DFT results

crystal  space group  observed  method  volume [Å³/atom]
CsCl-type ReAl  -  -  DFT-r2SCAN  14.1
Mg₂Cu  Fddd, orthorhombic  volume = 18.22 Å³/atom (diffraction)  r²SCAN+rVV10  17.6